First-principles data

hybrid DFT (HSE06) gives defect chalcopyrite mercury gallium telluride [I-4] an electronic permittivity of 9.29, a refractive index of 3.05, a birefringence of 0.024, a reflectance below the gap of 0.256 and an electronic polarisability of 39.0 Å³ per formula unit.
r²SCAN+U and HSE06 gives KCrF3 [C2/m] an electronic permittivity of 2.27, an ionic permittivity of 4.69, a refractive index of 1.51, a birefringence of 0.044, a reflectance below the gap of 0.041 and an electronic polarisability of 5.16 Å³ per formula unit.
DFT (r2SCAN) gives InAsF6 [R-3] an electronic permittivity of 2.57, a refractive index of 1.60, a birefringence of 0.015, a reflectance below the gap of 0.054, an electronic polarisability of 9.92 Å³ per formula unit and a highest polar longitudinal frequency of 714 cm-1.
DFT (r2SCAN) predicts that SrBi2B4O10 [P-1] has an electronic permittivity of 3.59, an ionic permittivity of 9.25, a refractive index of 1.89, a birefringence of 0.089, a reflectance below the gap of 0.096 and an electronic polarisability of 23.2 Å³ per formula unit.
hybrid DFT (HSE06) gives Y2CoRhO6 [P21/c] an electronic permittivity of 5.87, a refractive index of 2.42, a birefringence of 0.076, a reflectance below the gap of 0.173 and an electronic polarisability of 16.0 Å³ per formula unit.
hybrid DFT (HSE06) predicts that rutile NiF2 [P42/mnm] has an electronic permittivity of 2.45, a refractive index of 1.57, a birefringence of 0.033, a reflectance below the gap of 0.049 and an electronic polarisability of 2.60 Å³ per formula unit. Experimentally, it has a refractive index of 1.56.
hybrid DFT (HSE06) predicts that Ba3W2O9 [R-3m] has an electronic permittivity of 4.26, a refractive index of 2.06, a birefringence of 0.125, a reflectance below the gap of 0.120 and an electronic polarisability of 24.7 Å³ per formula unit.
r²SCAN+U and HSE06 gives NiSnTeO6 [P-31c] an electronic permittivity of 4.22, an ionic permittivity of 6.94, a refractive index of 2.05, a birefringence of 0.080, a reflectance below the gap of 0.119 and an electronic polarisability of 12.2 Å³ per formula unit.
hybrid DFT (HSE06) predicts that NaHSeO4 [P21/c] has an electronic permittivity of 2.33, a refractive index of 1.53, a birefringence of 0.037, a reflectance below the gap of 0.044 and an electronic polarisability of 6.65 Å³ per formula unit.
hybrid DFT (HSE06) gives Hg3Se2Cl2 [I213] an electronic permittivity of 5.25, a refractive index of 2.29, a birefringence of 0.000, a reflectance below the gap of 0.154 and an electronic polarisability of 26.0 Å³ per formula unit.
DFT (r2SCAN) gives half-Heusler ZrIrSb an electronic permittivity of 14.7, an ionic permittivity of 6.38, a refractive index of 3.83, a birefringence of 0.000, a reflectance below the gap of 0.343 and an electronic polarisability of 12.4 Å³ per formula unit.
r²SCAN and r²SCAN+rVV10 gives YAuSnSeS2 [Cmcm] (remark: has imaginary modes) an electronic permittivity of 10.5, a refractive index of 3.24, a birefringence of 0.048, a reflectance below the gap of 0.279, an electronic polarisability of 27.0 Å³ per formula unit and a highest polar longitudinal frequency of 340 cm-1.
DFT (r2SCAN) predicts that Ba3Ir2H12 [P-3m1] has an electronic permittivity of 3.91, an ionic permittivity of 9.07, a refractive index of 1.98, a birefringence of 0.019, a reflectance below the gap of 0.108 and an electronic polarisability of 27.1 Å³ per formula unit.
r²SCAN and r²SCAN+rVV10 predicts that tellurium trioxide (TeO3) [C2/m] has an electronic permittivity of 3.45, an ionic permittivity of 3.35, a refractive index of 1.86, a birefringence of 0.318, a reflectance below the gap of 0.090 and an electronic polarisability of 5.80 Å³ per formula unit.
hybrid DFT (HSE06) gives YAlO3 [Pnma] an electronic permittivity of 3.71, a refractive index of 1.93, a birefringence of 0.025, a reflectance below the gap of 0.100 and an electronic polarisability of 5.77 Å³ per formula unit. In experiments on YAlO3 (Pnma), the electronic permittivity is 3.7 (orthorhombic distorted perovskite (Pbnm), single crystal, along c, 300 K, spectroscopic ellipsometry), the refractive index is 1.938 (orthorhombic, single crystal, at 589 nm, birefringent) and the size of the birefringence is 0.017 (single crystal, at 589 nm).
hybrid DFT (HSE06) predicts that iron(II) aluminate (FeAl2O4) [I41/amd] has an electronic permittivity of 3.33, a refractive index of 1.83, a birefringence of 0.045, a reflectance below the gap of 0.085 and an electronic polarisability of 7.07 Å³ per formula unit. Experiment gives FeAl2O4 (hercynite, Fd-3m) a refractive index of 1.835 (at 589 nm).
r²SCAN and r²SCAN+rVV10 gives KLaSiSe4 [P21] an electronic permittivity of 5.05, an ionic permittivity of 5.51, a refractive index of 2.25, a birefringence of 0.289, a reflectance below the gap of 0.148 and an electronic polarisability of 27.6 Å³ per formula unit.
r²SCAN+U and HSE06 gives FeNbF6 [P-1] an electronic permittivity of 2.39, an ionic permittivity of 4.02, a refractive index of 1.55, a birefringence of 0.037, a reflectance below the gap of 0.046 and an electronic polarisability of 8.63 Å³ per formula unit.
hybrid DFT (HSE06) gives LiSr3TaO6 [R-3c] an electronic permittivity of 3.52, a refractive index of 1.88, a birefringence of 0.024, a reflectance below the gap of 0.093 and an electronic polarisability of 16.9 Å³ per formula unit.
hybrid DFT (HSE06) predicts that cubic lithium sulphide has an electronic permittivity of 3.64, a refractive index of 1.91, a birefringence of 0.000, a reflectance below the gap of 0.098 and an electronic polarisability of 5.15 Å³ per formula unit.
hybrid DFT (HSE06) predicts that AgNi(SO4)2 [C2/m] has an electronic permittivity of 3.87, a refractive index of 1.97, a birefringence of 0.351, a reflectance below the gap of 0.106 and an electronic polarisability of 16.9 Å³ per formula unit.
hybrid DFT (HSE06) predicts that half-Heusler TiNiGe [F-43m] has an electronic permittivity of 18.9, a refractive index of 4.35, a birefringence of 0.000, a reflectance below the gap of 0.392 and an electronic polarisability of 9.07 Å³ per formula unit.
hybrid DFT (HSE06) gives TiSb(PO4)3 [R3c] an electronic permittivity of 2.90, a refractive index of 1.70, a birefringence of 0.025, a reflectance below the gap of 0.068 and an electronic polarisability of 21.4 Å³ per formula unit.
hybrid DFT (HSE06) predicts that Bi2MnGaO6 [P1] has an electronic permittivity of 5.64, a refractive index of 2.38, a birefringence of 0.183, a reflectance below the gap of 0.166 and an electronic polarisability of 18.0 Å³ per formula unit.